Calculated properties

MACE-MPA-0 (machine-learned potential) predicts that barium calcium chromium oxide (BaCaCr2O6) [P4/mmm, #123] (-3% equibiaxial strain in (001), other strain components zero) (remark: not the ground state) has a strain energy per atom of 23.97 meV/atom and an average of the two in-plane principal stresses (tension taken as positive) of -11.58 GPa.

PBEsol predicts that Zr3N2O3 [Cmcm, #63] (uniaxially strained by -0.5% along [001]) has a strain energy per atom of 0.304 meV/atom and a uniaxial stress σ (positive in tension) of -1.288 GPa.

PBE gives KMgCO3F [P-6m2, #187] an average volume per atom of 13 A^3/atom.

CHGNet 0.3.0 (machine-learned potential) gives cobalt ruthenium oxide (Co2RuO4) [Imma, #74] (uniaxially strained by -1% along [010]) a strain energy per atom of 0.330 meV/atom and a uniaxial stress σ (positive in tension) of -0.911 GPa.

PBEsol gives the Fe-Co-Pd compound Fe3Co2Pd [P-3m1, #164] a lattice parameter a of 4.050 Å, a c-axis lattice parameter of 5.038 Å, a calculated density of 9.090 g/cm3 and an average distance from each atom to its closest neighbor of 2.431 Å.

MACE-MPA-0 (machine-learned potential) gives Cd6S5Se [P3m1, #156] an average volume per atom of 27 A^3/atom.

rev-vdW-DF2 predicts that a sheet of BO2N has a lowest optical phonon frequency at Γ (imaginary shown as negative) of 200.5 cm-1.

PBE gives lanthanum scandium tantalum oxide (LaScTa2O8) [P2, #3] (lattice parameters set to LaYTa2O8 values) (remark: doubtful) a me* of 2.42 m_e.

PBEsol gives Cd2SeTe [R-3m, #166] a density of states within about 0.2 eV of the Fermi energy of 0.333 states/eV per atom and a Fermi-surface average of vF of 4.742 10⁵ m/s.

Experimentally, InSb (F-43m) has a volume of 34.12 Å³/atom (diffraction). optB88-vdW gives indium antimonide (InSb) [P4/mmm, #123] (input structure in space group P4/mmm) an average volume per atom of 29 A^3/atom.

LDA gives magnesium zinc oxide (Mg3ZnO4) [C2/c, #15] a relative energy taking the C2/m atomic ordering with 42% unlike-species pairs as zero of 0.025 meV/atom.

PBEsol gives zirconium titanium nitride (ZrTi3N4) [Pm-3m, #221] a calculated density of 6.016 g/cm3, an average distance from each atom to its closest neighbor of 2.157 Å, a lattice parameter a of 4.314 Å and an average distance from the Zr site to its 6 nearest neighbors of 2.157 Å.

r2SCAN gives InB3N2As2 [Pmm2, #25] (remark: doubtful) a density of states within about 0.2 eV of the Fermi energy of 0.024 states/eV per atom.

r2SCAN gives potassium lithium scandium chloride (K2LiScCl6) [Fm-3m, #225] a computed direct band gap of 4.246 eV.

In experiments on unstrained CoPd (alloy, Fm-3m), the saturation moment per atom is 1.165 μB (magnetic induction). PBEsol predicts that the Co-Pd compound CoPd [Pmmn, #59] (+1.5% biaxial strain parallel to (010)) has a magnetic moment per atom of 1.1 μB/atom.

PW91 predicts that Li4SrSe2Br2 [P4/mmm] (-0.75% uniaxial strain along [110]) has a me* of 0.61 m_e.

EAM (force field) gives the Ta-W-Al compound TaWAl10 [P312, #149] (uniaxially strained by -1.2% along [11-20]) an average volume per atom of 17 A^3/atom.

GW (G0W0 from PBE) gives scandium aluminum nitride (Sc2AlN3) [P-3m1, #164] (uniaxially strained by -0.8% along [0001]) (remark: doubtful: the result may have an error that comes from the set-up or the analysis) a computed direct band gap of 2.955 eV.

PBEsol predicts that cubic perovskite lead titanate (lattice parameters set to BaTiO3 values) has a lowest optical phonon frequency at Γ (imaginary shown as negative) of -207.9 cm-1.

PET-MAD-S 1.6 (machine-learned potential) gives a two-dimensional structure of Al2TeSe a mean in-plane stiffness (2D Young's modulus) of 63.49 N/m.

r²SCAN+D3(BJ) gives W3MoSe3Te5 [Pm] (-0.8% uniaxial strain along [010]) an average volume per atom of 24 A^3/atom.

PBE0@PBE gives indium gallium aluminum oxide (In2GaAlO6) [R3, #146] a computed direct band gap of 4.647 eV.

PBEsol gives GeSi2N4 [P21/m] (at 5 GPa) (remark: doubtful) a me* of 0.43 m_e.

PBEsol gives HgZnS2 [P3m1] (remark: doubtful: it includes the strain energy of another functional's geometry) a formation energy per atom of -0.5 eV atom⁻¹.